{"compound": "Co2PtNi", "space_group": "I4/mmm", "method": "HISS", "volume [Å³/atom]": 13.5}
{"compound": "SrTiN2", "space_group": "P4/nmm", "method": "HSE06", "theoretical smallest direct gap [eV]": 1.952, "experimental value": "band gap = 1.63 eV (polycrystal, optical absorption edge)"}
{"compound": "Be2Cd2S3Te", "space_group": "R3m", "method": "HSE06", "theoretical band gap [eV]": 1.95}
{"compound": "cadmium carbodiimide", "space_group": "R-3m", "system": "+4.5% shear, axes [0001] and [11-20]", "method": "HSE06", "mean distance to the nearest neighbour [Å]": 1.514, "shortest distance from C to its first shell of neighbours [Å]": 1.226, "longest distance from C to its first shell of neighbours [Å]": 1.226}